First-principles data

Q: What does r2SCAN+D3(BJ) give for a (100) slab of Rh8Cu in #139 (8.0 Å film)?
A: The density of states within about 0.2 eV of the Fermi energy is 1.587 states/eV per atom.

Q: What does r2SCAN+D3(BJ)-ATM give for strontium substituting for tantalum (Sr_{Ta}) in Ba2BiTaO6 in #148 (1 in 4)?
A: The total spin moment per cell is 2.985 μB and the maximum spin magnetic moment on a single atom is 0.295 μB.

Task: estimate the rev-vdW-DF2 result for bismuth substituting for sulfur (Bi_{S}) (site 1 of 2) in TaS2 in #166 (1 in 16).
Answer: density of states within about 0.4 eV of the Fermi energy 0.485 states/eV per atom

Task: estimate the PET-OMat-S (machine-learned potential) result for lithium substituting for silver (Li_{Ag}) (13-fold site) in BaMg2Ag4Zn in #166 (1 in 16).
Answer: substitution energy E_sub -0.07 eV

Task: estimate the HSE06 result for a (110) slab of TiNb2Ru3 in #123 (6.4 Å film).
Answer: computed band gap Eg 0.00 eV

Q: What does r2SCAN+D3(BJ) give for Pd3Nb6S16Br2 in Cm (close pair) (remark: doubtful: the reference from which the result counts may be unsound)?
A: The pair binding energy (negative = bound) is -0.245 eV.

Q: What does HSE06 give for a (001) slab of Bi2O2S in #58 (5.7 Å film)?
A: The E_vac − E_VBM is 5.43 eV.

Q: What does HSE06 give for Cu3Nb2O8 in #2 (remark: not the ground state)?
A: The computed E_LUMO − E_HOMO is 2.928 eV and the maximum spin magnetic moment on a single atom is 0.761 μB.
Experiment gives it an ordered moment of 0.69 μB (triclinic, polar helicoidal magnetic phase, powder, for Cu, 1.6 K).

Q: What does LDA give for a (100) film of BaPt2Zn4 (about 8 Å thick (on the ordered crystal's own axes), with Mg for the outermost Zn)?
A: The density of states within about 0.2 eV of the Fermi energy is 0.380 states/eV per atom.

Task: estimate the HSE06 result for fluorine substituting for oxygen (F_{O}) (site 2 of 4) in BaPbZr2O6 in #8 (1 in 24).
Answer: computed largest gap near EF 4.877 eV and computed E_LUMO − E_HOMO 0.000 eV

Q: What does r2SCAN-L give for TiAlBr2Cl4 in #2 (remark: doubtful: it includes the strain energy of another functional's geometry)?
A: The mixing energy relative to TiAlBr6 and TiAlCl6 in the R-3 structure is -0.523 meV/atom.

Task: estimate the HISS result for the (11-20) surface of ZrTi2VN4 in R-3m (6.0 Å film).
Answer: computed band gap Eg 0.00 eV

Q: What does LDA give for a neutral missing sulfur atom (v_{S}) (next to 3 W) in WMo3S4Te4 in #187 (48-atom cell, from the pure elements) (remark: doubtful: it includes the strain energy of another functional's geometry)?
A: The energy of formation is 4.63 eV.

Q: What does HSE06 give for sulfur substituting for oxygen (S_{O}) (site 4 of 8) in Ca3LaTi4O12 in #6 (1 in 24)?
A: The substitution energy E_sub is 4.43 eV.

Q: What does TASK give for a neutral lead antisite on the tin site (Pb_{Sn}) (next to 6 Se) in Pb3Sn2Se4Te in #8 (30-atom cell)?
A: The computed largest gap near EF is 1.086 eV and the computed E_LUMO − E_HOMO is 1.086 eV.

Task: estimate the HSE06 result for sulfur substituting for oxygen (S_{O}) (site 5 of 7) in BaV2P4O14 in #2 (1 in 28) (remark: doubtful: it includes the strain energy of another functional's geometry).
Answer: substitution energy E_sub 3.43 eV